HSE06 gives CdHgS2 in I-42d (+1% biaxial strain in the (100) plane) a calculated smallest direct gap of 1.159 eV, a strain energy E_s of 0.784 meV atom⁻¹ and a mean in-plane stress (negative in compression) of 0.487 GPa. MACE-MPA-0 (machine-learned potential) gives Co4Ni4As3P in I4mm a highest zone-center phonon frequency of the computed cell of 413.1 cm^-1 and an alloy formation enthalpy from the P4/nmm parent compounds CoNiP and CoNiAs of 3.947 meV atom⁻¹. TASK gives Ca4 N1 P1 Te1 in Cmcm a calculated bandgap of 1.8 eV. LDA+SOC gives the Mg-Y-Ir-Ga compound MgYIr₂Ga₂ in P3̄m1 a D(E) averaged from about 0.2 eV below to about 0.2 eV above E_F of 0.298 states/eV per atom. PBEsol predicts that Sr₂Ni₂GaGe (strontium nickel gallium germanide) in P4mm has an E_f of -0.4 eV/atom. HSE06 gives Be₂CuAlTe₄ (beryllium copper aluminum telluride) in I4̄2m (under an applied pressure of 4.5 GPa) a calculated smallest direct gap of 2.336 eV. PET-OMAD-S (machine-learned potential) gives HfNiP (hafnium nickel phosphide) in P6̄m2 (+1.2% (0001) biaxial strain) (remark: without LO-TO splitting) a highest-frequency Γ mode without LO–TO splitting of 421 cm^-1. HSE06 gives the Ru-Pt-Zn compound RuPt₂Zn in I4̄m2 a lowest zone-centre optic mode frequency (negative when imaginary) of 129.0 cm^-1. mBEEF predicts that delafossite AgInO2 in R-3m (-3% uniaxial strain along [11-20]) has a calculated smallest direct gap of 1.507 eV. In experiments on unstrained AgInO2 (3-layer polytype, R-3m), the smallest direct gap is 3.0 eV (powder, diffuse reflectance). HISS+SOC predicts that Ga1 La4 P1 S2 in P2/m has a volume of 28 Å³/atom. PBEsol predicts that Ba₂IrNiO₆ (barium iridium nickel oxide) in Fm3̄m (+2% (001) biaxial strain) (remark: without LO-TO splitting) has a highest-frequency Γ mode without LO–TO splitting of 676 cm^-1. LAK gives the Hf-Zr-Ga-Al compound Hf₂ZrGa₃Al₆ in Fmmm a calculated bandgap of 0.0 eV. PBEsol gives Mg4GeSe5 in I4/m (+1% biaxial strain in the (001) plane) an ε(0) of 55. r2SCAN0 predicts that As2 Ga3 N1 in I4̄m2 (+1% (001) biaxial strain) has a calculated bandgap of 1.2 eV. PBEsol predicts that YSc2N in R-3m has an electrical resistivity at 300 K of 134 μΩ·cm. r2SCAN gives Cs1 Sb1 Te2 in R3̄m (remark: doubtful) a harmonic average of the effective mass of holes over crystal directions of 0.521 m_e.